formula; symmetry; system; functional; remark; result; measured
CuScO₂ doped to 10^20.4 cm⁻³ with calcium, grown at 1100 °C in 10^0 bar of hydrogen with anion and copper shares of 1 and 0.5 respectively, and subsequently annealed at 400 °C; -; -; HSE06 with PBEsol spin-orbit and vibrational shifts; hydrogen from H2 or its compound with the anion, whichever gives it the lower chemical potential; acceptor level 0.256 eV; -
Na3Cu3Se2S; Cmcm; -; r2SCAN+rVV10; -; computed band gap 0.6 eV; -
ThZnPN(0001) surface; R3̄m, #166; -; HSE06, with the vacuum from r2SCAN+rVV10; -; "ionisation energy by HSE06 5.03 eV; electron affinity by HSE06 3.20 eV"; -
Rh/Ir(111) overlayer system at 180 °C with −2% applied strain; -; -; VASP (RPBE); -; "d-band centre -1.88 eV; lowest exchange energy with the second layer -0.06 eV; CO adsorption energy -1.55 eV; C-O stretch of atop CO 2041 cm⁻¹"; -
Sr₂IrTaO₆; C2/m, #12; -; r²SCAN; -; "density 8.47 g/cm³; energy above competing phases 11 meV/atom; cohesive energy 6.25 eV/atom"; -
ottemannite Sn₂S₃; -; -; HSE06+D3; -; volume 22 Å³/atom; volume 23.28 Å³/atom (diffraction)
crystal of MoS₂ grown at anion share 0.9 and a temperature of 1100 °C, with niobium doping of 10^20.51 per cm³; -; -; VASP (PBEsol with hybrid band edges); in holes, at the solubility limit; log10 of the doping limit per cm³ 20.56; -
9-µm-thick 4H-BP layer with a doping concentration of 2 × 10¹⁵ cm⁻³; -; -; GGA-PBEsol; -; energy above the binaries 2.0 meV per atom; -
YCu₂TlP₂; P3̄m1, #164; face: (0 0 1); r²SCAN; -; "mean surface energy of the equilibrium shape 0.46 J/m²; share of the equilibrium shape on its main form of face 59 %; flatness of the equilibrium shape 3.62; elongation of the equilibrium shape 1; formation energy of a 5 nm particle -0.571 eV per atom; share of the equilibrium shape on {0001} 59 %"; -
CsLaZnTe₃; Cmcm, #63; -; r2SCAN+rVV10; -; "density 5.22 g/cm³; energy above competing phases -3 meV/atom; cohesive energy 3.72 eV/atom"; density 5.248 g/cm³ (orthorhombic, 153 K, calculated from X-ray cell)
Mo3Se2Br2; P-1; -; HSE; -; computed band gap 2.1 eV; -
ZrTiC; F-43m; -; r²SCAN; -; "density 5.38 g/cm³; energy above competing phases 52 meV/atom; cohesive energy 6.69 eV/atom; states at Fermi level 0.32 per eV per atom"; -
Tb3CuSnS7; P63; (10-11) surface; r²SCAN; perhaps lowered by a distortion; surface energy 0.8 J/m2; -
LaZrBi; I4/mmm; -; r2SCAN+rVV10; -; formation energy -0.7 eV/atom; -
K₃VO₄; Pnma, #62; -; r²SCAN; -; formation energy -2.4 eV/atom; -
Na5Sr2Sb3; I4/mmm; -; HSE; -; computed least direct gap 1.40 eV; -
MnP-type PtSi; -; -; r²SCAN; -; net magnetic moment 0.0 μB/atom; -
YAgSi(210) surface; Pnma, #62; -; RPBE; -; "barrier to splitting gaseous NH3 in RPBE 0.13 eV; barrier to splitting adsorbed NH3 in RPBE 0.98 eV; transition-state energy for splitting NH3 in RPBE 0.13 eV; adsorption energy of whole NH3 in RPBE -0.86 eV; energy of NH3's fragments side by side in RPBE -0.30 eV"; -
Na₃MgSbSe; P4/nmm, #129; -; r2SCAN+rVV10; -; "density 3.02 g/cm³; cohesive energy 2.72 eV/atom"; -
Ni₁₂Sn₃Te₂; I4̄m2, #119; -; r²SCAN; -; "density 9.01 g/cm³; energy above competing phases 57 meV/atom; cohesive energy 4.23 eV/atom; states at Fermi level 0.40 per eV per atom"; -
Al4Hf3S12; C2/m; -; r2SCAN+rVV10; -; net magnetic moment 0.0 μB/atom; -
deuterium in Y-doped Pd (15000 ppm Y, 100 °C); -; -; VASP (PBEsol); -; "migration barrier 0.292 eV; trap's binding energy 0.0385 eV; log10 of the apparent Sieverts' constant in mol/(m³ Pa^½) 3.57; log10 of the permeability in mol/(m s Pa^½) -7.109"; -
Ni₂In₂Ga; P3̄m1, #164; -; r²SCAN; -; net magnetic moment 0.0 μB/atom; -
Zn₂NI; Pnma, #62; -; r2SCAN+rVV10; -; net magnetic moment 0.0 μB/atom; -
NpTe; Pm3̄m, #221; -; r2SCAN+rVV10; -; "density 10.81 g/cm³; energy above competing phases 27 meV/atom; cohesive energy 4.93 eV/atom; states at Fermi level 0.35 per eV per atom"; -
Rh₃Be₂; P4/mmm, #123; no spin; r²SCAN; -; volume 11 Å³/atom; -
BaAuIn(210) surface; Pnma, #62; -; r²SCAN; -; work function 2.8 eV; -
Na₃VO₄; Pmn2₁, #31; ion: Na, by: vacancy; the learned potential PET-MAD (on structures that it relaxed and DFT didn't); -; "migration barrier for Na by vacancies, by a learned potential 0.44 eV; migration barrier for Na by vacancies in all three directions, by a learned potential 0.62 eV"; -
LuSbO4; Cmmm; -; r2SCAN+rVV10; -; net magnetic moment 0.0 μB/atom; -
CuAlTe2; I-42d; (110) surface; band alignment in G0W0 (on r2SCAN's bands); -; "ionisation energy by G0W0 5.54 eV; electron affinity by G0W0 3.43 eV"; -
BaScSnS; Cmcm, #63; -; r²SCAN; -; "density 4.96 g/cm³; energy above competing phases 112 meV/atom; cohesive energy 4.54 eV/atom; states at Fermi level 0.42 per eV per atom"; -
Th₂S₃(110) surface; Pnma, #62; -; GGA-PBE; -; surface energy 0.7 J/m2; -